LaLiCu$_2$Ni$_2$ in P-3m1, trigonal, -1% biaxial strain in the (10-10) plane; DFT (r2SCAN); lattice constant c 6.574 Å; density 6.946 g/cm³; mean distance to the nearest neighbour 2.502 Å; shortest distance from La to its first shell of neighbours 2.962 Å; longest distance from La to its first shell of neighbours 3.307 Å; strain normal to the (10-10) plane 1.113 %
Ge2 Rh2 U1 in I4/mmm, +1.6% [100] uniaxial strain; DFT (PBEsol); lattice constant c 10.31 Å; density 11.56 g/cm³; mean distance to the nearest neighbour 2.568 Å; shortest distance from Rh to its first shell of neighbours 2.435 Å; longest distance from Rh to its first shell of neighbours 2.449 Å; mean transverse strain -0.591 %; vs experiment: unstrained Ge2 Rh2 U1 (ThCr2Si2 type, I4/mmm): a = 4.155, c = 9.771 Å (polycrystal)
LiAg$_2$TaSe$_4$ in I-4, tetragonal, -1.5% uniaxial strain along [100]; hybrid DFT (HSE06); lattice constant c 11.75 Å; density 5.678 g/cm³; mean distance to the nearest neighbour 2.491 Å; shortest distance from Li to its first shell of neighbours 2.558 Å; longest distance from Li to its first shell of neighbours 2.560 Å; mean transverse strain 0.604 %
mercury telluride (HgTe) in P-3m1, trigonal; rev-vdW-DF2 (remark: doubtful); lattice constant c 7.305 Å
Fe3TlCd2 in P4/mmm; DFT (PBEsol) (remark: doubtful); lattice constant c 11.80 Å
HgGa4As4Se in R3m, +2.4% uniaxial strain along [1-100]; hybrid DFT (HSE06); lattice constant c 50.33 Å; density 5.870 g/cm³; mean distance to the nearest neighbour 2.467 Å; shortest distance from Hg to its first shell of neighbours 2.554 Å; longest distance from Hg to its first shell of neighbours 2.689 Å; mean transverse strain -0.529 %
HfSn$_3$S$_6$Se$_2$ in P3m1, trigonal, +1.5% biaxial strain in the (10-10) plane; HSE06+D3; lattice constant c 25.10 Å; density 4.936 g/cm³; mean distance to the nearest neighbour 2.577 Å; shortest distance from Hf to its first shell of neighbours 2.541 Å; longest distance from Hf to its first shell of neighbours 2.558 Å; strain normal to the (10-10) plane -0.424 %
tetragonal dimolybdenum boride, +1.5% biaxial strain in the (100) plane; DFT (r2SCAN); lattice constant c 4.829 Å; density 9.043 g/cm³; mean distance to the nearest neighbour 2.379 Å; shortest distance from Mo to its first shell of neighbours 2.379 Å; longest distance from Mo to its first shell of neighbours 3.087 Å; strain normal to the (100) plane -1.158 %; vs experiment: unstrained Mo2B (C16, I4/mcm): a = 5.547, c = 4.739 Å; unstrained Mo2B (tetragonal, I4/mcm): density 9.2 g/cm³ (298 K)
Sb$_3$Se$_4$ in R-3m, rhombohedral, -2.4% uniaxial strain along [11-20]; r2SCAN+D3(BJ); lattice constant c 37.44 Å; density 5.910 g/cm³; mean distance to the nearest neighbour 2.782 Å; shortest distance from Sb to its first shell of neighbours 2.710 Å; longest distance from Sb to its first shell of neighbours 3.138 Å; mean transverse strain 1.957 %
technetium hexafluoride (TcF$_6$) in R-3, rhombohedral, at 4 GPa; r2SCAN+D3(BJ) (remark: doubtful); lattice constant c 12.88 Å; change in volume -14.23 %
Sr$_2$MgPd$_4$Sb$_3$ in P-4m2, tetragonal, +1.2% biaxial strain in the (100) plane; DFT (r2SCAN); lattice constant c 10.95 Å; density 7.107 g/cm³; mean distance to the nearest neighbour 2.825 Å; shortest distance from Pd to its first shell of neighbours 2.649 Å; longest distance from Pd to its first shell of neighbours 2.711 Å; strain normal to the (100) plane -0.951 %
IrGe$_4$ in P3$_1$21, trigonal, +1% uniaxial strain along [11-20]; DFT (r2SCAN); lattice constant c 7.787 Å; density 9.116 g/cm³; mean distance to the nearest neighbour 2.552 Å; shortest distance from Ge to its first shell of neighbours 2.531 Å; longest distance from Ge to its first shell of neighbours 3.141 Å; mean transverse strain -0.281 %; vs experiment: unstrained IrGe4 (P3121): a = 6.197, c = 7.765 Å (290 K, X-ray diffraction)